Calculated properties

Within r2SCAN, IrZnIn [P42/mmc, No. 131] is found to have a calculated band gap of 0.00 eV.
AgPb7Al16Te32 [I422, No. 97] was studied in HSEsol, where its calculated band gap equals 0.00 eV.
Within HSE06, Ba2InNbO6 [Fm-3m, No. 225] is found to have a calculated band gap of 5.16 eV.
Pr3Au4Si4 [Immm, No. 71] was studied in r2SCAN (remark: 4f levels left out), where its calculated band gap equals 0.00 eV.
Within HSE06, Ce5Zr3O16 [C222, No. 21] is found to have a calculated band gap of 3.57 eV.
Nb2Al3 [Fdd2, No. 43] was studied in r2SCAN, where its calculated band gap equals 0.00 eV.
MnZn15Ge16P32 [I-4, No. 82] was studied in HSE06, where its calculated band gap equals 1.75 eV.
CaLu7Bi8O32 [P1, No. 1] was studied in B3LYP, where its calculated band gap equals 2.34 eV.
Ga16Ge8SeS7 [I-4, No. 82] was studied in r²SCANh, where its calculated band gap equals 1.65 eV.
Y2Fe2Si2B [C2/m] was studied in r2SCAN, where its calculated band gap equals 0.00 eV.
Within GW (G₀W₀@r²SCAN), calcite-type AlBO3 (start: r²SCAN) is found to have a calculated band gap of 9.47 eV.
Within HSE06, Cu2SiSe3 [Cc] is found to have a calculated band gap of 1.46 eV.
Sc4Te4Se [C2/m, No. 12] was studied in HSE06, where its calculated band gap equals 0.00 eV.
Within HSEsol, MoAl31Bi16Sb16 [P1, No. 1] is found to have a calculated band gap of 0.47 eV.
Ba12Sm4Co5Al3O30 [P1] was studied in HSE06 (remark: 4f levels left out), where its calculated band gap equals 3.02 eV.
Bi2Al4O9 [Pbam] was studied in evGW0, where its calculated band gap equals 5.09 eV.
NaBa4Sb3O12 [Im-3m] was studied in DD-r²SCANH with spin-orbit coupling, where its calculated band gap equals 4.74 eV.
Within DD-r²SCANH with spin-orbit coupling, AgBiW2O8 [C2/m, No. 12] is found to have a calculated band gap of 3.89 eV.
raspite (PbWO4) was studied in HSE06, where its calculated band gap equals 4.01 eV. In experiments on PbWO4 (P21/c), the optical gap is 3.75 eV (6 K, exciton band from reflectance with Kramers-Kronig analysis).
Within r²SCANh, Ag16Cd8ZrSi7S32 [Cm, No. 8] is found to have a calculated band gap of 2.23 eV.
Within HSE06, BaCu2Se2 [I4/mmm, No. 139] is found to have a calculated band gap of 1.22 eV. As measured, BaCu2Se2 (Pnma) has a band gap of 1.63 eV (diffuse reflectance).
Cu2InAlSe4 [I-4, No. 82] was studied in HSE06, where its calculated band gap equals 1.51 eV.
Co3Be5 [Im-3m, No. 229] was studied in r2SCAN, where its calculated band gap equals 0.00 eV.
TlGeS2 [Pnma] was studied in r2SCAN, where its calculated band gap equals 1.91 eV.
chalcopyrite CuAlSe2 [I-42d] was studied in DD-RSH-CAM with spin-orbit coupling, where its calculated band gap equals 2.97 eV. In experiments on it, the band gap is 2.71 eV (chalcopyrite).
Within HSE06, Cu16Cd8ZrSn7Te32 [I-42m] is found to have a calculated band gap of 0.81 eV.
ZnSiO3 [Cmme, No. 67] was studied in HSE06, where its calculated band gap equals 5.39 eV.
Within r2SCAN, Ce2(CN2)NCl [Cmmm, No. 65] is found to have a calculated band gap of 0.33 eV.
Within HSE06, Hf8NbTe7Se32 [C2/m, No. 12] is found to have a calculated band gap of 0.72 eV.
Within r2SCAN, Na3Ge3Mo2O12 [Ia-3d] is found to have a calculated band gap of 0.00 eV.
Within HSE06, Mg3O(OH)4 [P-3m1] is found to have a calculated band gap of 5.84 eV.
Within HSE06, Ca3CdO4 [Cmmm, No. 65] is found to have a calculated band gap of 4.20 eV.